Computed values

At the HSE12s level, tetragonal AgTi<sub>2</sub> [I4/mmm] (-1.5% uniaxial deformation along [001]) (remark: without LO-TO splitting) shows a highest optical phonon frequency at Γ of 317 1/cm. According to PET-OMat-S (machine-learned potential), Ru2CuAl3 [P4/mmm] (remark: without LO-TO splitting) has a highest optical phonon frequency at Γ of 383 1/cm. According to CHGNet 0.3.0+D3(BJ) (machine-learned potential), δ-GaSe [P6<sub>3</sub>mc] (+1% uniaxial deformation along [11-20]) (remark: without LO-TO splitting) has a highest optical phonon frequency at Γ of 218 1/cm. When unstrained GaSe (ε, P-6m2) is measured, the highest zone-centre phonon is 308 cm⁻¹ (298 K, A1' mode, Raman). At the rVV10 level, As4S3O [P1] (+3% biaxial strain in the (001) plane, other dimensions held) (remark: without LO-TO splitting) shows a highest optical phonon frequency at Γ of 445 1/cm. At the MACE-MPA-0 (machine-learned potential) level, Y6SnGeC2 [Fm-3m] (remark: without LO-TO splitting) shows a highest optical phonon frequency at Γ of 466 1/cm. According to HSE06 hybrid DFT, cubic AlAu<sub>2</sub>Y [Fm-3m] (remark: without LO-TO splitting) has a highest optical phonon frequency at Γ of 195 1/cm. At the rVV10 level, monoclinic C<sub>2</sub>F<sub>4</sub> [P2<sub>1</sub>/c] (at 2 GPa) (remark: without LO-TO splitting) shows a highest optical phonon frequency at Γ of 1843 1/cm. According to DFT (PBEsol), orthorhombic Al<sub>2</sub>Ru<sub>3</sub>Si [Cmmm] (remark: without LO-TO splitting) has a highest optical phonon frequency at Γ of 368 1/cm. At the r2SCAN meta-GGA level, InGa5Sb6 [P3m1] (remark: without LO-TO splitting) shows a highest optical phonon frequency at Γ of 221 1/cm. At the DFT (PBEsol) level, tetragonal In<sub>5</sub>YZn [P4/mmm] (remark: without LO-TO splitting) shows a highest optical phonon frequency at Γ of 169 1/cm. According to r2SCAN meta-GGA, L10 IrTa (remark: without LO-TO splitting) has a highest optical phonon frequency at Γ of 177 1/cm. According to DFT (PBEsol), tetragonal BiMgRb [P4/nmm] (-1.5% isotropic strain within the (110) plane) (remark: without LO-TO splitting) has a highest optical phonon frequency at Γ of 246 1/cm. At the DFT (PBEsol) level, trigonal AsGaInP [P3m1] (remark: without LO-TO splitting) shows a highest optical phonon frequency at Γ of 353 1/cm. At the PET-OMat-S (machine-learned potential) level, NaScS2 [P-3m1] (remark: without LO-TO splitting) shows a highest optical phonon frequency at Γ of 347 1/cm. At the SOGGA level, Ca2H3Br [P-3m1] (remark: without LO-TO splitting) shows a highest optical phonon frequency at Γ of 1065 1/cm. According to HSE06 hybrid DFT, Na2Pd3O4 [Immm] (+2% uniaxial strain along [001]) (remark: without LO-TO splitting) has a highest optical phonon frequency at Γ of 614 1/cm. According to DFT (PBEsol), rhombohedral Ca<sub>2</sub>Ga<sub>3</sub>Ru [R-3m] (remark: without LO-TO splitting) has a highest optical phonon frequency at Γ of 242 1/cm. According to HSE06 hybrid DFT, orthorhombic Ge<sub>2</sub>O<sub>8</sub>TiZr [Immm] (at 2.5 GPa) (remark: without LO-TO splitting) has a highest optical phonon frequency at Γ of 856 1/cm. At the MACE-MPA-0 (machine-learned potential) level, tetragonal CaCuRuSi<sub>2</sub> [I-4m2] (remark: without LO-TO splitting) shows a highest optical phonon frequency at Γ of 325 1/cm. At the DFT (PBEsol) level, Nb4TiMo [P-3m1] (remark: without LO-TO splitting) shows a highest optical phonon frequency at Γ of 249 1/cm. According to r2SCAN+D3(BJ)-ATM, monoclinic O<sub>5</sub>SrWZn [C2/c] (remark: without LO-TO splitting) has a highest optical phonon frequency at Γ of 931 1/cm. At the DFT (PBEsol) level, wurtzite OZn [P6<sub>3</sub>mc] (+2% uniaxial deformation along [11-20]) (remark: without LO-TO splitting) shows a highest optical phonon frequency at Γ of 525 1/cm. When unstrained OZn (P63mc) is measured, the highest zone-centre phonon is 551.7 cm⁻¹ (single crystal, 10 K, inelastic neutron scattering). At the DFT (PBEsol) level, tetragonal Cr<sub>4</sub>Ga<sub>2</sub>TaV [I4/mmm] (remark: doubtful; without LO-TO splitting) shows a highest optical phonon frequency at Γ of 323 1/cm. According to HSE06 hybrid DFT, trigonal Nb<sub>2</sub>Ru [P-3m1] (at 4 GPa) (remark: without LO-TO splitting) has a highest optical phonon frequency at Γ of 263 1/cm.